Calculated properties

Calculations on MgYCo4 in F-43m with DFT (r2SCAN) yield an electronic DOS in a window of about ±0.2 eV centered on the Fermi energy of 1.049 states/eV per atom, a spin polarization P close to the Fermi level of -62.62 % and a highest spin magnetic moment among all atomic sites of 1.700 μ_B. In experiments on it, the ordered moment is 1 μB (for Co, spontaneous magnetization per Co atom).
Calculations on trigonal ordered In₀.₅Al₁.₅NAs in P3m1 (at p = 5 GPa) with HISS yield an electronic DOS in a window of about ±0.2 eV centered on the Fermi energy of 0.020 states/eV per atom.
With r²SCAN+rVV10+SOC, we obtain for cubic ordered Hf₀.₂₅Ti₀.₇₅P in Pm3̄m (constrained to the HfZr₃P₄ lattice) an electronic DOS in a window of about ±0.2 eV centered on the Fermi energy of 0.724 states/eV per atom.
With LDA (VWN), we obtain for hexagonal Cu₂Sb in P6₃/mmc an electronic DOS in a window of about ±0.2 eV centered on the Fermi energy of 0.342 states/eV per atom.
With rVV10, we obtain for 2H-NbS₂ (+4.5% shear deformation between [11̄00] and [0001]) an electronic DOS in a window of about ±0.2 eV centered on the Fermi energy of 0.961 states/eV per atom, an energy relative to the unstrained structure of 1.715 meV atom⁻¹ and a shear stress of 0.583 GPa.
With hybrid DFT (HSE06), we obtain for hexagonal InAg₂Au₃ in P6̄m2 an electronic DOS in a window of about ±0.2 eV centered on the Fermi energy of 0.226 states/eV per atom.
With r²SCAN+rVV10, we obtain for Ti3S2Se4 in P3m1 an electronic DOS in a window of about ±0.2 eV centered on the Fermi energy of 0.208 states/eV per atom, a VRH shear modulus G of 25.69 GPa, a Hill Young's modulus EH of 62.81 GPa, a C11 of 125.2 GPa, a C12 of 27.76 GPa and a C13 of 12.13 GPa.
With AM05, we obtain for orthorhombic SnMn₂Se₄ in Cmmm (constrained to the Mn₂SnS₄ lattice) an electronic DOS in a window of about ±0.2 eV centered on the Fermi energy of 0.258 states/eV per atom and a highest spin magnetic moment among all atomic sites of 3.912 μ_B.
Calculations on A15 AuTa₃ in Pm3̄n with DFT (r2SCAN) yield an electronic DOS in a window of about ±0.2 eV centered on the Fermi energy of 1.365 states/eV per atom, a VRH shear modulus G of 79.33 GPa, a Hill Young's modulus EH of 212.1 GPa, a C11 of 419.6 GPa, a C12 of 115.0 GPa and a C44 of 49.64 GPa.
With rev-vdW-DF2, we obtain for In2ZrTi in P4mm an electronic DOS in a window of about ±0.2 eV centered on the Fermi energy of 0.876 states/eV per atom and a Fermi-surface average of vF of 3.093 10⁵ m/s.
Calculations on AlB2-type MgB₂ in P6/mmm (+3% shear deformation between [11̄00] and [112̄0]) with r²SCAN+rVV10 yield an electronic DOS in a window of about ±0.2 eV centered on the Fermi energy of 0.217 states/eV per atom, a Fermi-surface average of vF of 8.758 10⁵ m/s, an energy relative to the unstrained structure of 5.105 meV atom⁻¹ and a shear stress of 5.713 GPa.
Calculations on orthorhombic Ni₅Zr in Cmmm with WC yield an electronic DOS in a window of about ±0.2 eV centered on the Fermi energy of 1.017 states/eV per atom.